Computed values

| Compound | Symmetry | Case | Method | Result | expt. |
|---|---|---|---|---|---|
| ordered Hf0.5Zr0.5O2 | P-4m2 | -1.5% biaxial strain in the (001) plane | MACE-MPA-0 (machine-learned potential) | strain energy 8.956 meV/atom; avg. in-plane stress (+ = tension) -8.455 GPa | - |
| LaLuCO | R3m | - | SevenNet-0 (machine-learned potential) | Hill shear modulus 36.00 GPa; Young's modulus (Voigt–Reuss–Hill average) 97.52 GPa; elastic constant C11 168.0 GPa; elastic constant C12 84.11 GPa; elastic constant C13 81.92 GPa; elastic constant C33 173.2 GPa | - |
| HfTe5 | Cmcm | - | PBE+D3(BJ) | cell volume per atom 31.7 Å³/atom | volume = 32.95 Å³/atom (diffraction) |
| ordered CdSe0.25Te0.75 | I-42m | - | Stillinger-Weber (force field) | cell volume per atom 32.3 Å³/atom | - |
| PbFCl-type SrFBr | - | -3% uniaxial strain along [110] | GGA-PBE | strain energy 3.082 meV/atom; uniaxial stress (tension positive) -1.431 GPa | - |
| Be2C (beryllium carbide) | Fm-3m | - | GW (G₀W₀@PBE) | theoretical direct gap Eg,dir 5.268 eV | - |
| ordered Hg0.5Zn0.5Te | R3m | on the lattice of CdZnTe2 | PBE0 | theoretical direct gap Eg,dir 1.557 eV | - |
| PtLi2P2O7 | Imma | - | PET-OMat-S (machine-learned potential) | Hill shear modulus 26.40 GPa; Young's modulus (Voigt–Reuss–Hill average) 63.17 GPa; Poisson's ratio (Voigt–Reuss–Hill average) 0.196; isotropic aggregate VP 4.146 km s⁻¹; shear sound speed (polycrystalline) 2.549 km s⁻¹; θD^el 355.8 K | - |